According to PET-OMAD-S (machine-learned potential), α-SnS (Pnma) (remark: doubtful: it relaxed to a cell whose proportions differ from the given one's by over 8%) has a mean lattice thermal conductivity at 300 K of 1.864 W/(m K) and a mean lattice thermal conductivity at 300 K with a single isotope of each element of 1.885 W/(m K). As measured, SnS (Pnma) has a thermal conductivity of 2.42 W/(m K) (single crystal, 300 K, light flash and DSC).
At the PET-OMat-S (machine-learned potential) level, Al2BP2As (I-4m2) (+2% [100] uniaxial strain) shows a mean lattice thermal conductivity at 300 K of 22.24 W/(m K), a lattice thermal conductivity across the c axis at 300 K of 25.96 W/(m K) and a mean lattice thermal conductivity at 300 K with a single isotope of each element of 22.34 W/(m K).
According to PET-OMat-S (machine-learned potential), chalcopyrite zinc tin diarsenide has a mean lattice thermal conductivity at 300 K of 12.45 W/(m K), a lattice thermal conductivity across the c axis at 300 K of 12.30 W/(m K), a lattice thermal conductivity along the c axis at 300 K of 12.75 W/(m K) and a mean lattice thermal conductivity at 300 K with a single isotope of each element of 12.73 W/(m K). In the lab, ZnSnAs2 (I-42d) shows a thermal conductivity of 15 W/(m K) (chalcopyrite, 300 K).
At the PET-MAD-S 1.6 (machine-learned potential) level, AgIn5Te8 (P-42m) shows a mean lattice thermal conductivity at 300 K of 2.041 W/(m K), a lattice thermal conductivity across the c axis at 300 K of 2.358 W/(m K), a lattice thermal conductivity along the c axis at 300 K of 1.407 W/(m K) and a mean lattice thermal conductivity at 300 K with a single isotope of each element of 2.055 W/(m K). Measurements on AgIn5Te8 (P-42m) find a thermal conductivity of 1.08 W/(m K) (polycrystal, 295 K, laser flash).
At the PET-OMat-S (machine-learned potential) level, ordered Mg0.75Zn0.25O (C2/m) (at p = 4.5 GPa) shows a mean lattice thermal conductivity at 300 K of 13.72 W/(m K) and a mean lattice thermal conductivity at 300 K with a single isotope of each element of 14.28 W/(m K).
According to PET-OMAD-S (machine-learned potential), IrSbS (Pca2_1) has a mean lattice thermal conductivity at 300 K of 24.22 W/(m K) and a mean lattice thermal conductivity at 300 K with a single isotope of each element of 24.66 W/(m K).
According to PET-OMat-S (machine-learned potential), chalcopyrite copper gallium ditelluride has a mean lattice thermal conductivity at 300 K of 8.013 W/(m K), a lattice thermal conductivity across the c axis at 300 K of 8.105 W/(m K), a lattice thermal conductivity along the c axis at 300 K of 7.828 W/(m K) and a mean lattice thermal conductivity at 300 K with a single isotope of each element of 8.152 W/(m K). Experiment gives it a thermal conductivity of 0.064 W/(cm K) (chalcopyrite) and a thermal conductivity of 5.5 W/(m K) (polycrystal, 97% dense, 300 K, absolute steady-state method).
At the PET-OMat-S (machine-learned potential) level, ScInGa2N4 (P3m1) (at 3 GPa) shows a mean lattice thermal conductivity at 300 K of 47.10 W/(m K), a lattice thermal conductivity across the c axis at 300 K of 58.16 W/(m K), a lattice thermal conductivity along the c axis at 300 K of 24.96 W/(m K) and a mean lattice thermal conductivity at 300 K with a single isotope of each element of 49.01 W/(m K).
According to PET-MAD-S 1.6 (machine-learned potential), CdHgS2 (R3m) has a mean lattice thermal conductivity at 300 K of 1.167 W/(m K), a lattice thermal conductivity across the c axis at 300 K of 1.329 W/(m K), a lattice thermal conductivity along the c axis at 300 K of 0.843 W/(m K) and a mean lattice thermal conductivity at 300 K with a single isotope of each element of 1.177 W/(m K).
At the PET-OMat-S (machine-learned potential) level, AlB2N3 (P3m1) (at p = 10 GPa) shows a mean lattice thermal conductivity at 300 K of 132.4 W/(m K), a lattice thermal conductivity across the c axis at 300 K of 151.9 W/(m K), a lattice thermal conductivity along the c axis at 300 K of 93.56 W/(m K) and a mean lattice thermal conductivity at 300 K with a single isotope of each element of 143.2 W/(m K).
At the PET-OMAD-S+D3(BJ) (machine-learned potential) level, barium aluminum tantalate (Fm-3m) (+0.5% [001] uniaxial strain) shows a mean lattice thermal conductivity at 300 K of 9.604 W/(m K), a lattice thermal conductivity across the c axis at 300 K of 9.756 W/(m K), a lattice thermal conductivity along the c axis at 300 K of 9.300 W/(m K) and a mean lattice thermal conductivity at 300 K with a single isotope of each element of 9.648 W/(m K).
At the PET-MAD-S 1.6 (machine-learned potential) level, Al3AsSb2 (P3m1) (-1.6% biaxial strain in the (0001) plane) shows a mean lattice thermal conductivity at 300 K of 31.20 W/(m K), a lattice thermal conductivity across the c axis at 300 K of 33.07 W/(m K), a lattice thermal conductivity along the c axis at 300 K of 27.45 W/(m K) and a mean lattice thermal conductivity at 300 K with a single isotope of each element of 31.69 W/(m K).
At the GGA-PBEsol level, La2TaVO8 (I-4m2) shows a mean lattice thermal conductivity at 300 K of 4.934 W/(m K), a lattice thermal conductivity across the c axis at 300 K of 4.477 W/(m K), a lattice thermal conductivity along the c axis at 300 K of 5.848 W/(m K) and a mean lattice thermal conductivity at 300 K with a single isotope of each element of 4.936 W/(m K).
At the GGA-PBEsol level, Cd2SO (P-4m2) (remark: doubtful: two programs disagree under PBEsol) shows a mean lattice thermal conductivity at 300 K of 7.038 W/(m K), a lattice thermal conductivity across the c axis at 300 K of 8.275 W/(m K), a lattice thermal conductivity along the c axis at 300 K of 4.564 W/(m K) and a mean lattice thermal conductivity at 300 K with a single isotope of each element of 7.213 W/(m K).
At the r²SCAN level, anatase-type stannic oxide (I4_1/amd) shows a mean lattice thermal conductivity at 300 K of 24.02 W/(m K), a lattice thermal conductivity across the c axis at 300 K of 27.06 W/(m K), a lattice thermal conductivity along the c axis at 300 K of 17.95 W/(m K) and a mean lattice thermal conductivity at 300 K with a single isotope of each element of 24.71 W/(m K). In the lab, SnO2 (P42/mnm) shows a thermal conductivity of 30.3 W/(m K) (ceramic, 311 K, 98% SnO2, bulk density 6.62 g/cm3). In the lab, SnO2 (rutile, P42/mnm) shows a thermal conductivity of 55 W/(m K) (in the basal plane). In the lab, SnO2 (tetragonal, P42/mnm) shows a thermal conductivity of 51.4 W/(m K) (single crystal, along c, 298 K, laser flash).
According to PET-OMAD-S (machine-learned potential), Cu2SiTe3 (Cmc21) (remark: doubtful) has a mean lattice thermal conductivity at 300 K of 5.093 W/(m K) and a mean lattice thermal conductivity at 300 K with a single isotope of each element of 5.203 W/(m K).